Calculated properties

PtVSbS6 (P21/m) | r2SCAN+rVV10 | calculated direct band gap 0.56 eV
CuSiO3 (Pmma) | r2SCAN+U+rVV10 | calculated direct band gap 2.90 eV [lab value: CuSiO3 (dehydrated dioptase, R-3): band gap 3.52 eV (powder, 300 K, UV-VIS reflectance)]